r2SCAN meta-GGA run on cubic PbHfO3 (Pm-3m), (100) surface (remark: perhaps lowered by a distortion) finished: surface energy = 1.07 J/m²
r2SCAN+rVV10 run on tungstenite (tungsten disulphide) (P63/mmc) finished: theoretical least direct gap = 1.90 eV [experimental value: smallest direct gap = 1.97 eV (roughly, as the A exciton's energy, at an unstated temperature, by spectroscopic ellipsometry, on exfoliated multilayer flakes)]